Computed values

trigonal SrBa2O3 in No. 164, under 4 GPa pressure | SevenNet-l3i5 (machine-learned potential) | volume per atom 19.6 Å^3/atom
CoVSe4 in Cmmm, at 2.5 GPa | BLYP | volume per atom 20.9 Å^3/atom
InBPSb in P3m1 | LAK | volume per atom 22.8 Å^3/atom
monoclinic CrMo3N4 in No. 12, under uniaxial strain of +1% in the [0001] direction | PET-OMat-S (machine-learned potential) | volume per atom 9.7 Å^3/atom
2H-tungsten(IV) selenide | GFN1-xTB (tight binding) | volume per atom 18.9 Å^3/atom; vs expt.: volume 20.15 Å³/atom (diffraction)
beta-lithium aluminide in No. 227, biaxially strained by +1.5% in the (001) plane | DFT (r2SCAN) | volume per atom 16.3 Å^3/atom
orthorhombic Al2CuO2S2 in No. 74, under uniaxial strain of +1.5% in the [010] direction | SevenNet-l3i5 (machine-learned potential) | volume per atom 13.0 Å^3/atom
tetragonal NbSi3C4 in No. 115 | MACE-MPA-0 (machine-learned potential) | volume per atom 11.4 Å^3/atom
tetragonal InLaSrO4 in No. 107 | DFT (PBEsol) | volume per atom 15.1 Å^3/atom
monoclinic Al6P2As3Sb in No. 8 | DFT (PBE) | volume per atom 23.5 Å^3/atom
monoclinic ordered Hf0.5Zr0.5O2 in No. 4 | MACE-MPA-0+D3(BJ) (machine-learned potential) | volume per atom 11.8 Å^3/atom
TaSiGe2 in P3m1 | DFT (PBEsol) | volume per atom 22.4 Å^3/atom
MoP in P63/mmc, +2% biaxial strain in the (0001) plane | SevenNet-l3i5 (machine-learned potential) | volume per atom 14.7 Å^3/atom; vs expt.: unstrained MoP (P-6m2): volume 14.35 Å³/atom (diffraction)
orthorhombic bismuth triselenide (Bi2Se3) in No. 62 | GFN1-xTB (tight binding) | volume per atom 25.1 Å^3/atom; vs expt.: volume 28.11 Å³/atom (diffraction)
rhombohedral PdGeO2 in No. 166 | MACE-MPA-0 (machine-learned potential) | volume per atom 12.5 Å^3/atom
orthorhombic Nb2Ta2HfC5 in No. 44, biaxially strained by +2% in the (001) plane | PET-OMAD-S (machine-learned potential) | volume per atom 11.5 Å^3/atom
monoclinic InCu2ScO4 in No. 10, biaxially strained by +0.5% in the (001) plane | SevenNet-0 (machine-learned potential) | volume per atom 13.8 Å^3/atom
monoclinic NbHfO4 in No. 7 | MACE-MPA-0 (machine-learned potential) | volume per atom 11.0 Å^3/atom
orthorhombic Cr2PI in No. 31, under uniaxial strain of +1% in the [001] direction | SevenNet-l3i5 (machine-learned potential) | volume per atom 18.9 Å^3/atom
hexagonal carborundum (SiC) in No. 194 | non-SCC DFTB (tight binding) | volume per atom 11.5 Å^3/atom; vs expt.: SiC (R3m): volume 10.33 Å³/atom (diffraction)
orthorhombic RhFeCsF6 in No. 74 | PBE+U | volume per atom 16.9 Å^3/atom
monoclinic InBN2 in No. 8, under 12 GPa pressure | rev-vdW-DF2 | volume per atom 10.0 Å^3/atom
PbSiN2 in P3m1, -0.5% biaxial strain in the (0001) plane | PBE+D3(BJ) | volume per atom 14.8 Å^3/atom
rhombohedral ordered Mg3Sb1.5As0.5 in No. 166, under 1 GPa pressure | DFT (PBEsol) | volume per atom 26.7 Å^3/atom